At the GGA-PBEsol level, Al5 Cu1 Ir1 (space group P-6m2, no. 187) shows a density of states within about 0.4 eV of the Fermi level of 0.405 states/eV per atom.
At the SevenNet-0 (machine-learned potential) level, Ca1 Ni4 Pb1 Si2 (space group P-6m2, no. 187) shows a lowest optical phonon at the zone centre (negative if imaginary) of 51.30 cm⁻¹.
At the PET-OMat-S (machine-learned potential) level, ordered KTa0.5Nb0.5O3 (space group P4/mmm, no. 123) (+3% strain applied along the [100] axis) shows a lowest optical phonon at the zone centre (negative if imaginary) of -310.3 cm⁻¹.
At the rev-vdW-DF2 level, Mo1 Re1 S4 (space group P-6m2, no. 187) shows a density of 6.427 g/cm³, a mean distance to the nearest neighbour of 2.408 Å, a lattice constant a of 3.175 Å, a lattice constant c of 12.14 Å and a mean distance from the S site to its 3 nearest neighbours of 2.408 Å.
According to GGA-PBE, Sc3TaO7 (space group C2221) (-2% biaxial strain in the (001) plane) has a hole mass (harmonic mean over directions) of 1.951 m_e, an energy relative to the unstrained cell of 8.291 meV/atom and a mean in-plane stress, positive in tension of -5.319 GPa.
According to PBE0@PBE, ordered Sn0.25Ge0.25Si0.5O2 (space group C2, no. 5) has a theoretical band gap of 6.1 eV.
At the r²SCAN+rVV10 level, ordered Mo0.75W0.25S1.25Se0.75 (space group P3m1, no. 156) shows a theoretical band gap of 0.7 eV.
According to r²SCAN, Ge1 N4 Sn2 (space group P2_1/m, no. 11) has a volume of 15 Å³ per atom.
At the PBE+U level, Hf1 Mn9 O20 (space group C2/m, no. 12) shows a lattice constant a of 13.49 Å, a lattice constant b of 6.403 Å, a lattice constant c of 7.012 Å and a β of the conventional cell of 93.00 °.
According to r²SCAN, S1 Sb1 Sc1 Te2 (space group R3m, no. 160) (remark: doubtful: it includes the strain energy of another functional's geometry) has a formation energy of -0.9 eV per atom.
At the GGA-PBEsol level, La2FeAlO6 (space group P4/mmm) (at 3 GPa) shows a magnetic moment of 0.2 μB per atom.
At the DFT-LDA level, Bi2 Pt1 (space group P-3m1, no. 164) (initialized in the C2/m phase) shows a formation energy of -0.2 eV per atom.
At the r²SCAN level, Li3Ag3Sn2 (space group Pmm2) (-3% biaxial strain in the (001) plane) shows a theoretical band gap of 0.0 eV.
According to DFT-LDA, Co1 Fe1 Pd1 (space group P3m1, no. 156) has a density of states within about 0.2 eV of the Fermi level of 1.245 states/eV per atom, a mean Fermi velocity of 2.349 10⁵ m/s, a spin polarisation near the Fermi level of -73.48 % and a largest spin moment on one atom of 2.743 μB.
According to HSE03, corundum-type In2O3 (space group R-3c) has a theoretical smallest direct gap of 2.709 eV. In experiments on In2O3 (cubic bixbyite, Ia-3), the band gap is 2.7 eV (single crystal, photoemission).
At the GGA-PBE level, Au2 Pb1 Sb2 (space group Cmcm, no. 63) shows a lattice constant a of 3.913 Å, a lattice constant b of 12.59 Å, a lattice constant c of 13.02 Å, a density of 8.747 g/cm³ and a mean distance to the nearest neighbour of 2.662 Å.